Calculated properties

dilithium oxide [Fm3̄m, #225], +1.5% [001] uniaxial strain by r²SCAN+D4 (remark: without LO-TO splitting) -> highest Γ-point phonon frequency 552 1/cm [expt.: unstrained Li2O (antifluorite, Fm-3m): highest zone-centre phonon = 520 cm⁻¹ (powder, Raman spectroscopy)]
Nb4InZnC2 [P-6m2] by r²SCAN -> electrical resistivity at 300 K 40.8 μΩ-cm
CdZn₂S₃ [I4̄m2, #119], (001) biaxial strain, ε = +3% by PBEsol (remark: without LO-TO splitting) -> highest Γ-point phonon frequency 302 1/cm
MgAgI₃ [R3̄, #148] by PET-MAD-S 1.6 (machine-learned potential) (remark: without LO-TO splitting) -> highest Γ-point phonon frequency 229 1/cm
HfZr₂SiO₈ [P4̄2m, #111] by r²SCAN -> mass density 6.792 g cm⁻³, mean nearest-neighbor separation 1.897 Å, cell parameter a 5.021 Å, c-axis lattice parameter 5.014 Å, avg. NN distance at the Si site (4 neighbors) 1.671 Å
SnPbSi₂O₈ [Cmmm, #65] by PET-OMAD-S (machine-learned potential) -> polycrystalline shear modulus in the Voigt-Reuss-Hill approximation 105.3 GPa, modulus of elasticity (Hill average) 272.1 GPa, Poisson's ratio ν_H in the Hill approximation 0.292, isotropic aggregate V_P 7.256 km/s, S-wave velocity of the polycrystalline material 3.933 km/s, elastic-constant Debye temperature T_D 599.2 K
lithium metagallate [I4̄2d, #122] by r²SCAN+rVV10 -> V/N 10.6 Å3/atom [expt.: LiGaO2 (Pna21): volume = 10.75 Å³/atom (diffraction)]
Ti2Ru3Bi2 [R3m], on the lattice of Ti2Ru3Sb2 by PET-MAD-S 1.6 (machine-learned potential) (remark: without LO-TO splitting) -> highest Γ-point phonon frequency 268 1/cm
Au₄CaSb₂ [R3̄m, #166] by MS-PBEl -> ΔH_f -0.35 eV per atom
ZrSiNbN3 [P3m1] by PBEsol (remark: without LO-TO splitting) -> highest Γ-point phonon frequency 705 1/cm
GaAlNP [R3m, #160], (0001) biaxial strain, ε = +1% by TM -> V/N 15.6 Å3/atom
Nb₃Mo₃AgAl [R3, #146] by r²SCAN -> mass density 8.819 g cm⁻³, mean nearest-neighbor separation 2.566 Å, cell parameter a 7.216 Å, c-axis lattice parameter 8.786 Å, avg. NN distance at the Ag site (12 neighbors) 2.862 Å
Hf2TaIrO8 [Cmm2] by PBEsol (remark: doubtful) -> electron effective mass 0.61 m0
ordered In₀.₆Al₀.₄As [I4̄m2, #119] by PBEsol -> lowest optical-branch frequency at the BZ center (negative for an imaginary mode) 43.98 1/cm, orientation-averaged phonon thermal conductivity at 300 K 13.02 W/m-K, κ_lat ⊥ c at 300 K 15.27 W/m-K, mean κ_lat of the monoisotopic crystal at T = 300 K 13.03 W/m-K
Mg₂PbSiSb₄ [I4̄, #82] by PET-OMat-S (machine-learned potential) -> K_0 36 GPa
B₅P₃Sb₂ [R3m, #160], (0001) biaxial strain, ε = +3% by SevenNet-0+D3(BJ) (machine-learned potential) -> lowest optical-branch frequency at the BZ center (negative for an imaginary mode) 61.92 1/cm
Rb5AuI4 [I4/mmm] by r²SCAN -> cell parameter a 5.187 Å, c-axis lattice parameter 36.59 Å, mass density 3.818 g cm⁻³, mean nearest-neighbor separation 3.618 Å, shortest I–X distance (X in the first shell) 3.627 Å, longest I bond length in the first coordination shell 3.730 Å
SrAuIn2Ge [I4mm], -0.5% uniaxial strain along [110] by r²SCAN -> DOS near E_F (about ±0.2 eV) 0.230 states/eV per atom, strain energy per atom 0.158 meV/atom, uniaxial normal stress (compression negative) -0.401 GPa
cubic perovskite BaFeO₃, (111)-plane biaxial strain: +2.4%, cell clamped out of plane by HSE06 -> lowest optical-branch frequency at the BZ center (negative for an imaginary mode) -113.8 1/cm
Sn₃GeSi₂ [Imm2, #44] by SG4 -> V/N 27.2 Å3/atom
BaPdO₃ [P6₃mc, #186], +1.2% [112̄0] uniaxial strain by BLYP -> V/N 16.6 Å3/atom
Ti₂Mo₂Ru [I4/mmm, #139] by PBEsol -> lowest optical-branch frequency at the BZ center (negative for an imaginary mode) 127.1 1/cm
ordered In₁.₅Ga₀.₅S₁.₅Se₁.₅ [R3, #146], (0001) biaxial strain, ε = -3% by r²SCAN -> cell parameter a 6.460 Å, c-axis lattice parameter 18.42 Å, mass density 5.593 g cm⁻³, mean nearest-neighbor separation 2.533 Å, shortest Se–X distance (X in the first shell) 2.616 Å, longest Se bond length in the first coordination shell 2.798 Å
LiO₈ [Cm, #8] by r²SCAN (remark: doubtful: two programs disagree under PBEsol) -> lattice parameter b 5.962 Å, mean nearest-neighbor separation 1.315 Å, shortest O–X distance (X in the first shell) 1.209 Å, longest O bond length in the first coordination shell 1.236 Å
Cd2SeTe [P3m1] by r²SCAN -> ΔH_f -0.65 eV per atom
ordered Hf₀.₅Ti₀.₅SiC₂ [P3m1, #156] by HSE06 -> theoretical energy gap 1.78 eV
YSc2GaN4 [Cmmm], -2.4% biaxial strain in the (001) plane by r²SCAN -> cell parameter a 6.186 Å, lattice parameter b 9.056 Å, c-axis lattice parameter 3.252 Å, mass density 5.552 g cm⁻³, mean nearest-neighbor separation 2.219 Å, shortest Ga–X distance (X in the first shell) 2.172 Å
YPd₂As₂ [P3̄m1, #164] by PBEsol+DMFT -> largest paramagnetic-state d-shell local moment at long times 0.037 μB, largest instantaneous d-shell magnetic moment 0.802 μB, effective mass enhancement 1.029
Sr₆AsN [C2/m, #12], -1% [100] uniaxial strain by CHGNet 0.3.0 (machine-learned potential) (remark: without LO-TO splitting) -> highest Γ-point phonon frequency 188 1/cm
Zr₂NiPb [P2₁/m, #11] by N12 -> ΔH_f -0.26 eV per atom
PdAgO₂ [Pmmm, #47], (001) biaxial strain, ε = +1% by r²SCAN -> lowest optical-branch frequency at the BZ center (negative for an imaginary mode) 114.1 1/cm
CaMg₂NBi [P4/mmm, #123] by MVS -> theoretical energy gap 0.81 eV